Simulation summary

r2SCAN+U predicts that Nb₂NiTe₂O₁₀ (P-1) has an average volume per atom of 12.7 Å^3/atom. r2SCAN+rVV10 gives AlCu₂BS₄ (I-4) an average volume per atom of 16.0 Å^3/atom. HSE06 gives InAsSe (Pbam) an average volume per atom of 29.6 Å^3/atom. r2SCAN predicts that Co3N (P6322) has an average volume per atom of 9.7 Å^3/atom. LDA predicts that Ga₃Co₃V₂ (Immm) has an average volume per atom of 11.4 Å^3/atom. r2SCAN gives RbBS2 (R-3c) an average volume per atom of 27.6 Å^3/atom. Experimentally, it has a volume of 26.48 Å³/atom (diffraction). r2SCAN predicts that Sn₃Yb (Pm-3m) has an average volume per atom of 25.7 Å^3/atom. Experimentally, it has a volume of 25.68 Å³/atom (diffraction). r2SCAN predicts that In₆La₅Sr (Immm) has an average volume per atom of 31.3 Å^3/atom. r2SCAN+rVV10 predicts that Sn₂Hf (P6/mmm) has an average volume per atom of 22.8 Å^3/atom. r2SCAN gives zircon-type ScPO4 (I41/amd) an average volume per atom of 10.5 Å^3/atom. In experiments on it, the volume is 10.50 Å³/atom (diffraction). r2SCAN predicts that Rb2Ag2Zn (Immm) has an average volume per atom of 31.3 Å^3/atom. r2SCAN predicts that Zn₄TeSe₃ (I-42m) has an average volume per atom of 24.1 Å^3/atom. r2SCAN predicts that tetragonal SrSnO3 (I4/mcm) has an average volume per atom of 13.2 Å^3/atom. In the lab, SrSnO3 (Pnma) shows a volume of 13.13 Å³/atom (diffraction). HSE06 gives AlCdAgTe₃ (C222₁) an average volume per atom of 32.2 Å^3/atom. r2SCAN+rVV10 predicts that Ta₂KTe₄ (Pmm2) has an average volume per atom of 30.9 Å^3/atom. r2SCAN gives V₂SnO₆ (P-31m) an average volume per atom of 10.4 Å^3/atom. r2SCAN gives Zr₄CaN₅ (I4/m) an average volume per atom of 12.3 Å^3/atom. r2SCAN+rVV10 gives PaK₂F₇ (C2/c) an average volume per atom of 14.8 Å^3/atom. As measured, it has a volume of 15.15 Å³/atom (100 K, diffraction). r2SCAN gives Er5As4Se (Immm) an average volume per atom of 23.6 Å^3/atom. r2SCAN+rVV10 predicts that ZnNi₂Ba₂ (R-3m) has an average volume per atom of 28.2 Å^3/atom. r2SCAN gives TaRhP (Pnma) an average volume per atom of 14.1 Å^3/atom. r2SCAN gives luberoite (Pt₅Se₄) an average volume per atom of 18.8 Å^3/atom. In the lab, it shows a volume of 18.35 Å³/atom (diffraction). r2SCAN gives Mn₃MoB₄ (Pm) an average volume per atom of 9.1 Å^3/atom. r2SCAN predicts that Ga₂InNi₃ (P6/mmm) has an average volume per atom of 14.8 Å^3/atom. r2SCAN+rVV10 gives AuCuTe₂Se₂ (P2/c) an average volume per atom of 24.1 Å^3/atom. r2SCAN0 predicts that CsTlCaO3 (Cmcm) has an average volume per atom of 18.2 Å^3/atom. HSE06 predicts that NbLaNaKO₅ (P4/nmm) has an average volume per atom of 15.5 Å^3/atom. In the lab, NbLaNaKO5 (P4/nmm) shows a volume of 15.55 Å³/atom (diffraction). HSE06 gives ScCu₃S₃ (R-3) an average volume per atom of 16.6 Å^3/atom. r2SCAN predicts that InZn₃Sc₄ (R-3m) has an average volume per atom of 19.5 Å^3/atom. HSE06 predicts that Ca₃BaSiN₄ (I4₁/a) has an average volume per atom of 16.4 Å^3/atom. r2SCAN gives Al₆FeGe₂ (P-62m) an average volume per atom of 15.8 Å^3/atom. r2SCAN+rVV10 gives TiScSb (P4/nmm) an average volume per atom of 20.8 Å^3/atom.